According to r2SCAN+D3, scheelite LuLiF4 has a theoretical minimum direct band gap of 8.10 eV. As measured, it has a band gap of 11.0 eV (scheelite).

At the SCAN level, PbVO5SeF (Pbca) shows a unit-cell edge length a of 8.139 angstrom, a b lattice parameter of 12.918 angstrom and a length of lattice vector c of 9.820 angstrom. Experimentally, it has a = 8.147, b = 13.026, c = 9.812 Å (293 K, diffraction, on the paper's own axes).

According to B3LYP, HgTe (F-43m) has an E_form of -0.16 eV atom⁻¹. In experiments on it, the formation enthalpy is -33.9 kJ/mol (298 K).

At the CAM-B3LYP level, rhombohedral perovskite CsGeI3 (r2SCAN+rVV10 optimized structure) shows a theoretical minimum direct band gap of 3.42 eV. Experiment gives CsGeI3 (R3m) a band gap of 1.63 eV.

At the BLYP level, Co3CeB2 (P6/mmm) shows a longitudinal sound speed c_l of 6.22 km/s, a transverse elastic wave velocity of 3.43 km/s and a θ_Debye of 502 K. In the lab, it shows a Debye temperature of 278 K (calorimetric, specific heat).

At the BLYP level, AuEuSb (P63/mmc) shows a spin magnetic moment μ_S on the europium atom of 6.90 Bohr magnetons.

According to RPA, smithsonite (ZnCO3) (at the r²SCAN equilibrium geometry) has a binding energy per atom relative to free atoms of 4.73 eV atom⁻¹.

At the LAK level, Th3P4-type Nd3Te4 shows a unit-cell edge length a of 9.731 angstrom. Experiment gives it a = 9.43 Å (diffraction).

According to PBE+D3, ZnHo2BaO5 (Pnma) has a unit-cell edge length a of 12.280 angstrom, a b lattice parameter of 5.689 angstrom and a length of lattice vector c of 7.043 angstrom. In the lab, it shows a = 7.071, b = 12.342, c = 5.712 Å (orthorhombic green phase (BaY2CuO5 type), (Pbnm setting, x-ray powder Rietveld refinement, on the paper's own axes).

At the AM05 level, KInS2 (C2/c) shows an average volume per atom of 28.6 Å3/atom. In the lab, KInS2 (C2/c) shows a volume of 27.91 Å³/atom (diffraction).

At the PET-MAD (a learned potential that was trained on r2SCAN), at its own relaxed structure and not DFT's level, hexagonal CuSe shows an E_form of -0.18 eV atom⁻¹. In the lab, it shows a formation enthalpy of -39.6 kJ/mol (at 298 K, by calorimetry).

According to r2SCAN0, L12 Pt3Lu (Pm-3m) has a unit-cell edge length a of 4.033 angstrom. In experiments on Pt3Lu (Pm-3m), a = 4.027 Å (X-ray powder diffraction).

At the revPBE+D3 level, Sr2(VO)3(SeO3)5 (Pnma) shows a unit-cell edge length a of 16.663 angstrom, a b lattice parameter of 10.717 angstrom and a length of lattice vector c of 9.087 angstrom. Experiment gives it a = 16.921, b = 10.644, c = 9.059 Å (293 K, diffraction, on the paper's own axes).

At the HSEsol level, EuB6 (Pm-3m) shows a net spin moment of 1.00 μB/atom. As measured, it has a net moment of 1 μB/atom.

According to SCAN, β-CrK2O4 has an E_form of -2.18 eV atom⁻¹. Measurements on it find a formation enthalpy of -333.4 kcal/mol (291 K).

According to revPBE+D3, Mn5Si3-type Ti5Si3 has an elastic modulus C33 of 310 GPa, an elastic modulus C44 of 111 GPa and an elastic modulus C66 of 99.4 GPa. Experimentally, Ti5Si3 (P63/mcm) has a C33 of 268 GPa (hexagonal Ti5Si3, 298 K), a C44 of 93 GPa (hexagonal Ti5Si3, 298 K) and a C66 of 89.3 GPa (single crystal, rectangular parallelepiped resonance).

According to HSE, PbTl4Te3 (I4/mcm) has a theoretical E_gap of 0.43 eV. Experimentally, it has a band gap of 0.19 eV (tetragonal, single crystal, ellipsometry / UV-vis diffuse reflectance).

According to G0W0@r2SCAN, monoclinic HfO2 (P21/c) (on the r2SCAN structure) has a theoretical E_gap of 6.19 eV. Measurements on it find a band gap of 6.0 eV (monoclinic, approximate).

At the HSE06+D3 level, fluorite CaF2 shows an effective isotropic shear modulus μ of 44.4 GPa, a Young's modulus of a randomly oriented polycrystal of 114 GPa, an isotropic Poisson's ratio of 0.287, an elastic modulus C11 of 173 GPa, an elastic modulus C12 of 47.4 GPa and an elastic modulus C13 of 47.4 GPa. Measurements on it find a shear modulus of 42.4 GPa (fluorite, 298 K), a Young's modulus of 108 GPa (polycrystal), a Poisson's ratio of 0.283 (fluorite, 298 K, Hill average of single-crystal constants, pulse ultrasonic), a C11 of 164 GPa and a C12 of 44.8 GPa (fluorite, single crystal, 298 K).

According to GGA-PBE, γ-CuBr (F-43m) has a theoretical E_gap of 0.41 eV. Measurements on it find a band gap of 3.0 eV (approximate).

At the revPBE+D3 level, orthorhombic BaBr2 (Pnma) shows a unit-cell edge length a of 8.233 angstrom, a b lattice parameter of 4.969 angstrom and a length of lattice vector c of 9.926 angstrom. As measured, it has a = 8.276, b = 4.956, c = 9.919 Å (quoted from Brackett et al., on the paper's own axes).

According to vdW-DF-cx, cubic WAg2O4 has an average volume per atom of 14.4 Å3/atom.

According to r2SCANh, CaSiN2 (Pbca) (on the r2SCAN structure) has a theoretical E_gap of 4.73 eV. In experiments on it, the optical gap is 4.16 eV (orthorhombic, powder, diffuse reflection spectrum).

According to r2SCAN+D4, NiYSb (F-43m) has an average volume per atom of 20.9 Å3/atom. In experiments on it, the volume is 20.96 Å³/atom (diffraction).

According to r²SCAN, Sc5Ge3 (P63/mcm) has an average volume per atom of 20.1 Å3/atom.

At the rev-vdW-DF2 level, CaFe4Sb12 (Im-3) shows an average volume per atom of 22.6 Å3/atom.

At the r2SCANh level, ZrSnS3 (Pnma) (remark: the highest of several in any direction) shows an ω_LO(Γ) of 341 cm-1.

At the PBE+D3 level, rock-salt NaCl shows a unit-cell edge length a of 5.578 angstrom. Measurements on it find a = 5.641 Å (299 K, X-ray diffraction).

According to LAK, spinel Cr2CdO4 has a spin magnetic moment μ_S on the chromium atom of 2.51 Bohr magnetons.

According to MS2, beta-SeCl4 has an average volume per atom of 30.7 Å3/atom. Measurements on it find a volume of 27.18 Å³/atom (diffraction).

At the GGA-PBEsol level, ordoñezite (ZnSb2O6) shows a theoretical E_gap of 0.82 eV. When it is measured, the band gap is 3.31 eV (single crystal, 295 K, UV-vis absorption edge).

According to vdW-DF2, perovskite ScGdO3 has an average volume per atom of 13.3 Å3/atom. In the lab, it shows a volume of 12.47 Å³/atom (diffraction).